Within DD-RSH-CAM, the Mo_{V} defect in Ag₃VSe₄ (space group Pmn2₁) (site fraction 1/4) is found to have a computed gap between filled and empty levels of 0.602 eV, a net spin moment of the cell of 1 μB and a largest spin moment on one atom of 0.768 μB.

Within HSE06, FePt3Ni2 (space group P-1) is found to have a net moment of 1.09 μB per atom.

The (010) facet of BiTaO₄ (space group Cm) (film 7.9 angstroms in thickness) was studied in HSE06, where its computed smallest direct gap equals 4.531 eV. Experimentally, bulk BiTaO4 (P-1) has a band gap of 2.77 eV (powder, UV-visible diffuse reflectance).

Ta₃W₁₃ (space group Amm2) was studied in MACE-MPA-0 (machine-learned potential), where its energy of formation equals -0.07 eV per atom.